[PBE+D3(BJ)] alpha-quartz germanium(IV) oxide (P3221), (0001) surface plane, 7.5 Å film: ionization energy = 7.98 eV
[DFT (LDA)] gamma-tin difluoride (P41212), (0 0 1) surface plane, 10.2 Å film: ionization energy = 5.72 eV
[DFT-PBEsol] Al2 Ga1 In1 Sb4 (Cm), (0 1 0) surface plane, 11.0 Å film: ionization energy = 4.71 eV
[DFT-HSE06] Al1 Ga2 In3 Se6, nanosheet (remark: doubtful): ionization energy = 6.64 eV
[r2SCAN+D4] α-cristobalite silicon(IV) oxide, (0 0 1) surface plane, 10.7 Å film: ionization energy = 8.46 eV [measured: SiO2 (amorphous): ionisation energy 9.4 eV]
[DFT-HSE06] Hf1 Se4 Zr1 (I-4m2), (1 0 0) surface plane, 10.5 Å film: ionization energy = 6.24 eV
[DFT-r2SCAN] digallium trisulfide (Ga2S3) (Imm2), (1 1 0) surface plane, 13.7 Å film: ionization energy = 6.71 eV
[HSE06@PBE] rock salt sodium fluoride, (0 0 1) surface plane, 11.6 Å film: ionization energy = 8.63 eV
[SCAN] MgGeP2 (I-42d), (110) surface, 8.2 Å film: ionization energy = 5.60 eV
[DFT-PBE] Ga5 P4 Sb1 (Imm2), (1 0 0) surface plane, 4.0 Å film: ionization energy = 5.41 eV
[DFT-PBE] Mo1 Se1 Te1 (P-3m1), nanosheet, 2 layers: ionization energy = 4.17 eV
[DFT-HSE06] Hg1 Te2 Zn1 (R3m), (11-20) surface plane, 6.7 Å film: ionization energy = 5.50 eV
[DFT-PBE] Mg1 O3 Zn2 (Imm2), (0 1 0) surface plane, 4.9 Å film: ionization energy = 5.83 eV
[DFT-PBE] α-Al2O3 (R-3c), (10-11) surface, 4.0 Å film: ionization energy = 7.05 eV
[DFT-PBEsol] C1 K1 (Immm), (1 0 0) surface plane, 11.7 Å film: ionization energy = 3.85 eV
[DFT-PBEsol] Bi2 O1 Se2 (P4/nmm), (1 0 0) surface plane, 6.1 Å film: ionization energy = 4.79 eV
[DFT-PBEsol] silver indium disulfide (AgInS2) (P3m1), (11-20) surface plane, 4.1 Å film: ionization energy = 5.89 eV
[DFT-r2SCAN] Hf3 S3 Se2 Te1, nanosheet (remark: doubtful): ionization energy = 5.96 eV
[HSE06@PBE] trirutile magnesium ditantalate, (0 0 1) surface plane, 4.6 Å film: ionization energy = 8.83 eV
[PBE+D3(BJ)] Sn3S2Se3Te, sheet: ionization energy = 5.42 eV
[DFT-PBE] Y2CH2 (P-3m1), (11-20) surface, 3.6 Å film: ionization energy = 2.57 eV
[DFT-r2SCAN] Ge3 Sn1 (P21/m), (0 1 0) surface plane, 8.2 Å film, hydrogen-capped: ionization energy = 4.82 eV
[PBE+D3(BJ)] strontium monosulfide (SrS), slab model of the (001) surface, about 9 Å thick, with Pb for the outermost Sr: ionization energy = 4.35 eV
[DFT-HSE06] Pd1 Ru1 Si2 (P21), (0 0 1) surface plane, 4.7 Å film: ionization energy = 5.10 eV
[DFT-PBEsol] hafnium zirconate (HfZrO4) (I41/a), (1 1 0) surface plane, 7.1 Å film: ionization energy = 5.84 eV
[DFT-r2SCAN] yttrium orthoniobate (YNbO4) (P2/c), (0 1 0) surface plane, 10.8 Å film: ionization energy = 7.32 eV
[DFT (LDA)] PtS2 (P-3m1), sheet, 4 layers: ionization energy = 5.35 eV
[PBE+rVV10L] Pb3 Se1 Te2 (I4/mmm), (1 1 0) surface plane, 6.3 Å film: ionization energy = 4.35 eV
[r2SCAN+rVV10] Ge2 S1 Se3, nanosheet: ionization energy = 6.04 eV
[PBE+D3] zinc monoxide (ZnO), (10-10) surface plane, 11.2 Å film: ionization energy = 5.90 eV [measured: ionisation energy 7.82 eV ((10-10) face)]
[DFT-HSE06] In5GaSe6, sheet: ionization energy = 6.25 eV
[HSE06@PBE] Mg1 O2 Zn1 (P-6m2), (11-20) surface plane, 3.5 Å film: ionization energy = 6.16 eV